Simulation summary

| formula | symmetry | case | measured | theory | remark | magnetic moment [μB/atom] |
|---|---|---|---|---|---|---|
| Ba3FeBi2O9 | P-3m1 | at 3 GPa | - | r2SCAN meta-GGA | - | 0.30 |
| L10 CoPt | P4/mmm | -1.2% uniaxial strain along [110] | unstrained CoPt (P4/mmm): net moment 1.2 μB/atom | BEEF-vdW | - | 1.14 |
| Mn$_2$OsSn | F$\bar{4}$3m, #216 | using the Mn$_2$FeSn cell parameters | - | DFT-LDA | - | 0.52 |
| L12 Fe$_3$Pt | Pm$\bar{3}$m, #221 | biaxially strained by +2.4% in the (110) plane | unstrained Fe0.75Pt0.25 (Pm-3m): saturation moment per atom 2.15 μB | HSE06 hybrid DFT | - | 2.45 |
| Hg2Mn3S2Te3 | R3m | - | - | r2SCAN meta-GGA | not the ground state | 1.50 |
| PrAuSn | P6$_3$mc, #186 | using the PrAuGe cell parameters | - | DFT (PBEsol) | - | 0.70 |
| RbCrS2 | R3m | - | - | HSE12 | - | 0.75 |
| MnPb$_4$ | Im$\bar{3}$m, #229 | - | - | HSE06 hybrid DFT | - | 0.85 |
| Au4MnCu | P2/m | - | - | DFT (PBEsol) | - | 0.70 |
| NiAlF$_6$ | C2/m, #12 | - | - | rVV10 | - | 0.12 |
| CrAsS$_4$ | C2/m, #12 | - | - | r2SCAN meta-GGA | - | 0.44 |
| CaFeOS | P2$_1$, #4 | biaxially strained by +2.4% in the (100) plane | - | r2SCAN meta-GGA | - | 0.00 |
| Sr$_2$Mn$_2$OTe$_2$F$_2$ | I4/mmm, #139 | uniaxially strained by -1.5% along [110], zero transverse strain | - | EV93 | - | 0.00 |
| Mg$_2$TiCd | P4/mmm, #123 | - | - | rSCAN | not the ground state | 0.47 |
| CrPb$_2$ | I4/mmm, #139 | - | - | r2SCAN meta-GGA | not the ground state | 1.36 |
| NiCd$_3$O$_4$ | Pmmm, #47 | - | - | MS-PBEl | - | 0.00 |